V3Sn (Pm-3n): calculated and measured properties

Formation energy: calculated: DFT-r2SCAN -0.147 eV/atom | measured: -66.9 kJ/mol, or -0.173 eV/atom (formation enthalpy, cubic, 298 K)
Band gap: calculated: DFT-r2SCAN 0.00 eV | measured: 0 eV (a metal, no gap)
Debye temperature: calculated: DFT-r2SCAN 425 K | measured: 360 K (A15); 347 K (A15)